First-principles data

compound  symmetry  case  method  volume per atom [Å3/atom]  experimental value
HgMgTe2  P-4m2, #115  -  r2SCAN+rVV10  34  -
In2Zn5S8  I-4m2, #119  -  LDA  20  -
RuLuSr2O6  P21/c, #14  -  r2SCAN  13  volume = 13.36 Å³/atom (diffraction)
Ru32Mg31SbP32  Cm, #8  -  PBEsol  15  -
X2-Sc2SiO5  C2/c  -  HSE06  12  -
ZnAgHf4  P4/mmm, #123  -  r2SCAN  20  -
Cu  -  no spin  r2SCAN  11  Cu (Fm-3m): volume = 11.58 Å³/atom (diffraction)
inverse perovskite InDy3N  -  -  r2SCAN  22  volume = 21.92 Å³/atom (diffraction)